monoclinic InYN<sub>2</sub> [Cm]
functional: PET-OMat-S (machine-learned potential)
G<sub>H</sub>: 82.89 GPa
VRH-averaged elastic modulus E: 210.0 GPa
Poisson's ratio from the Hill-averaged bulk and shear moduli: 0.267
longitudinal sound speed in the polycrystalline material: 6.133 km/s
transverse wave speed c<sub>T</sub> in a polycrystalline solid: 3.460 km/s
θ<sub>D</sub> from elastic constants: 476.6 K

hexagonal VSSe [P-6m2], spins ferromagnetic
functional: PBE+D3(BJ)
electronic DOS in a window of about ±0.2 eV centered on the Fermi energy: 0.494 states/eV per atom
spin polarization P close to the Fermi level: -26.87 %
largest on-site spin moment: 0.752 Bohr magnetons

cubic Zn<sub>3</sub>Au [Pm-3m]
functional: PET-OMAD-S (machine-learned potential)
heat of formation: -0.16 eV atom⁻¹
experiment: Zn3Au (Pm-3n): formation enthalpy = -93.8 kJ/mol (298 K)

monoclinic Na<sub>2</sub>H<sub>3</sub>CO<sub>4</sub>F [P2<sub>1</sub>/m]
functional: SevenNet-0 (machine-learned potential)
average volume per atom: 10.4 Å3/atom

trigonal Ga<sub>2</sub>BAsSb<sub>2</sub> [P3m1]
functional: PET-MAD-S 1.6 (machine-learned potential)
remark: without LO-TO splitting
highest phonon wavenumber at q = 0 (without LO–TO splitting): 592 cm-1

tetragonal Pb<sub>2</sub>CGe [P-4m2]
functional: DFT-r2SCAN
heat of formation: 0.98 eV atom⁻¹

monoclinic Zr<sub>2</sub>SeTe<sub>3</sub> [Pm], on the lattice of Mo2SeTe3
functional: SCAN
electronic DOS in a window of about ±0.4 eV centered on the Fermi energy: 0.417 states/eV per atom

monoclinic Mo<sub>5</sub>NbN<sub>6</sub> [C2/m]
functional: DFT-r2SCAN
electronic DOS in a window of about ±0.4 eV centered on the Fermi energy: 0.425 states/eV per atom

orthorhombic TiLaNSe<sub>2</sub> [I2<sub>1</sub>2<sub>1</sub>2<sub>1</sub>]
functional: MACE-MPA-0 (machine-learned potential)
average volume per atom: 20.1 Å3/atom

Ni9Ga3C [P4/mmm]
functional: vdW-DF-cx
electronic DOS in a window of about ±0.4 eV centered on the Fermi energy: 0.697 states/eV per atom

Li2TaNbO6 [R-3]
functional: DFT-PBEsol
m<sub>h</sub>* (harmonic average over directions): 1.744 m0

trigonal SnSi<sub>2</sub>CGe<sub>2</sub> [P3m1], -1% uniaxial strain along [0001]
functional: DFT-PBEsol
total energy per atom referenced to zero strain: 1.144 meV atom⁻¹
uniaxial stress σ (positive in tension): -1.856 GPa

hexagonal Cd<sub>3</sub>B<sub>2</sub>Sn<sub>3</sub>C<sub>2</sub> [P-6m2]
functional: PET-MAD-S 1.6 (machine-learned potential)
average volume per atom: 17.7 Å3/atom

rhombohedral GeSb<sub>2</sub>S<sub>4</sub> [R3m]
functional: rev-vdW-DF2
unit-cell parameter a: 3.864 Å
unit-cell edge length c: 37.68 Å
density: 4.543 g/cm³
average nearest-neighbor distance: 2.661 Å
min. Sb–1NN distance: 2.664 Å
longest Sb–neighbour distance in the first coordination sphere: 2.914 Å

cubic Al<sub>4</sub>ZnMgO<sub>8</sub> [F-43m]
functional: DFT-PBE
remark: doubtful: it includes the strain energy of another functional's geometry
heat of formation: -2.75 eV atom⁻¹

rhombohedral GaScN<sub>2</sub> [R3m], at 1.5 GPa
functional: DFT-PBE
computed band gap: 2.26 eV

hexagonal GaScO<sub>3</sub> [P6<sub>3</sub>/mmc], +2% uniaxial strain along [0001]
functional: DFT-PBE
average volume per atom: 11.6 Å3/atom

monoclinic ZnCd<sub>2</sub>MgO<sub>4</sub> [Pm]
functional: DFT-r2SCAN
unit-cell parameter a: 5.481 Å
lattice constant b: 3.397 Å
unit-cell edge length c: 6.005 Å
density: 5.622 g/cm³
average nearest-neighbor distance: 2.026 Å
lattice parameter β (conventional cell): 90.11 deg

orthorhombic PdPtSi<sub>2</sub> [Pmc2<sub>1</sub>], +2% uniaxial strain along [001]
functional: PBEsol+SOC
electronic DOS in a window of about ±0.2 eV centered on the Fermi energy: 0.255 states/eV per atom

cubic scandium mononitride
functional: DFT-PBEsol
average volume per atom: 11.1 Å3/atom
experiment: volume = 10.94 Å³/atom (diffraction)

GeBi<sub>2</sub>Te<sub>4</sub>, two-dimensional structure, -0.8% biaxial strain in its plane
functional: DFT-PBEsol
remark: without LO-TO splitting
highest phonon wavenumber at q = 0 (without LO–TO splitting): 183 cm-1

trigonal GaTlSSe [P-3m1]
functional: PBE+D3(BJ)
density: 6.218 g/cm³
average nearest-neighbor distance: 2.539 Å
unit-cell parameter a: 3.844 Å
unit-cell edge length c: 16.07 Å
mean Tl-site bond distance (CN = 4): 2.669 Å

α-quartz silicon dioxide [P3<sub>2</sub>21], +0.75% biaxial strain in the (11-20) plane
functional: PBE+D3(BJ)
remark: doubtful
m<sub>h</sub>* (harmonic average over directions): 3.162 m0

monoclinic Si<sub>3</sub>CO<sub>8</sub> [C2], -0.75% biaxial strain in the (001) plane
functional: GLLB-SC
electron band mass: 0.56 m0

rhombohedral LuNaO<sub>2</sub> [R-3m]
functional: PET-MAD-S 1.6 (machine-learned potential)
average volume per atom: 12.9 Å3/atom

hcp Pd [P63/mmc]
functional: PET-OMAD-S (machine-learned potential)
remark: without LO-TO splitting
highest phonon wavenumber at q = 0 (without LO–TO splitting): 225 cm-1

trigonal Zn<sub>4</sub>S<sub>2</sub>SeTe [P3m1], P3m1 order with 40% unlike pairs
functional: DFT-PBEsol
unit-cell parameter a: 3.955 Å
unit-cell edge length c: 13.02 Å
density: 5.014 g/cm³
average nearest-neighbor distance: 2.374 Å

trigonal GaInN<sub>2</sub> [P3m1], +1% biaxial strain in the (0001) plane
functional: DFT-PBEsol
average volume per atom: 13.6 Å3/atom

monoclinic W<sub>2</sub>InCuO<sub>8</sub> [P2]
functional: DFT-PBE
average volume per atom: 12.1 Å3/atom
experiment: W2InCuO8 (C2/c): volume = 11.68 Å³/atom (diffraction)

wurtzite aluminium phosphide [P6<sub>3</sub>mc], +3% uniaxial strain along [1-100], other dimensions held
functional: WC
computed direct gap E<sub>g</sub>,dir: 1.949 eV
experiment: unstrained AlP (cubic, F-43m): smallest direct gap = 3.6 eV (4.2 K, at Γ point)

cubic PdPtMg<sub>2</sub> [Fm-3m], +0.5% uniaxial strain along [111]
functional: DFT-PBE
electronic DOS in a window of about ±0.2 eV centered on the Fermi energy: 0.372 states/eV per atom
mean magnitude of the group velocity on the Fermi surface: 7.652 10⁵ m/s
total energy per atom referenced to zero strain: 0.218 meV atom⁻¹
uniaxial stress σ (positive in tension): 0.856 GPa

hexagonal Zn<sub>2</sub>HgTe<sub>3</sub> [P6<sub>3</sub>mc]
functional: MACE-MPA-0 (machine-learned potential)
remark: without LO-TO splitting
highest phonon wavenumber at q = 0 (without LO–TO splitting): 171 cm-1